DFT results

rubidium scandium selenide RbScSe₂ [R3̄m] by r2SCAN+rVV10 → ΔE_f -1.87 eV per atom
lithium magnesium zirconium boride Li₃Mg₂Zr₂B₂ [P6̄m2] by PBE → magnetic moment per atom 0.00 μB/atom
protactinium cobalt antimonide Pa₂CoSb₄ [P4̄m2] by r2SCAN+rVV10 → ΔE vs. competing phases -5 meV per atom, DOS at the Fermi level 0.32 per eV per atom
tungsten dioxide [Pbcn] by r2SCAN → average volume per atom 10.9 Å^3/atom [experimental value: WO2 (P21/c): volume = 11.09 Å³/atom (diffraction)]
K3ZnPH2 [Cm] by DD-r2SCANH with spin-orbit coupling → calculated band gap 2.58 eV
UO2(OH)2·H2O [Pnc2] by r2SCAN+rVV10 → ΔE_f -1.91 eV per atom [experimental value: UO3(H2O)2 (phase not stated): formation enthalpy = -446.2 kcal/mol (298 K)]
LiMn3O6 [P2/m] by r2SCAN+U → largest atomic magnetic moment 3.26 μB, saturation magnetisation μ_0M_s 0.78 T, energy gain of the FM state over the most stable alternative spin configuration -11.3 meV per magnetic atom
CsBa₇Ge₃Bi [Pm] by HSE06 → calculated band gap 0.45 eV
CoHfCl6 [P-31c] by r2SCAN+U+rVV10 → magnetic moment per atom 0.00 μB/atom
thallium copper fluoride Tl₄Cu₃F₁₂ [Immm] by r2SCAN → ΔE_f -1.85 eV per atom
CsPtAs3 [Cmcm] by HSE06 → calculated band gap 0.00 eV
cesium indium bromide CsInBr₂ [Cmcm] by r2SCAN → magnetic moment per atom 0.00 μB/atom
sodium ruthenium oxide NaRuO₂ [C2/m] by r2SCAN → crystal density 6.02 g/cm³, ΔE vs. competing phases 60 meV per atom, E_coh 4.57 eV per atom, DOS at the Fermi level 0.11 per eV per atom
CsCl-type HoMg by r2SCAN → crystal density 5.84 g/cm³, ΔE vs. competing phases -13 meV per atom, DOS at the Fermi level 1.24 per eV per atom
LuGa2 [Imma] by r2SCAN → crystal density 9.15 g/cm³, ΔE vs. competing phases 8 meV per atom, E_coh 3.96 eV per atom, DOS at the Fermi level 0.42 per eV per atom
Li3Mn4O8 [R-3m] by r2SCAN+U → average volume per atom 9.5 Å^3/atom
manganese iron tin sulfide MnFe₂SnS₆ [P3̄m1] by r2SCAN → ΔE vs. competing phases 15 meV per atom
cesium hexafluorosilicate [P3̄m1] by HSE06 → calculated smallest valence-to-conduction band separation at the same k-point 9.14 eV, crystal density 4.07 g/cm³, ΔE vs. competing phases 24 meV per atom
tungsten rhenium boride W₃Re₄B₃ [P6₃mc] by r2SCAN → magnetic moment per atom 0.00 μB/atom
lithium vanadium fluoride LiVF₆ [R3̄] by r2SCAN+U → crystal density 2.97 g/cm³
Ni-Pt-Zn compound NiPt₂Zn [I4/mmm], double counting: fixed, kelvin: 600 by PBEsol+DMFT at 600 K with a fixed double counting, paramagnetic → band gap of the paramagnetic state from DMFT 0.0 eV, DMFT mass enhancement 1.8, γ per formula unit (DMFT) 25.8 mJ/(mol K²), maximum persistent local magnetic moment along one axis in the paramagnetic state (DMFT) 0.5 μB, largest single-axis instantaneous local moment from dynamical mean-field theory 1.04 μB
titanium palladium germanide TiPdGe [P2₁/m] by r2SCAN → average volume per atom 15.5 Å^3/atom [experimental value: TiPdGe (P-62m): volume = 15.52 Å³/atom (293 K, diffraction)]
W9O25Cl4 [P-1] by r2SCAN → average volume per atom 22.0 Å^3/atom
chromium(II) oxide [Pm3̄m] by r2SCAN+U (remark: the magnetic order is undecided) → magnetic moment per atom 0.00 μB/atom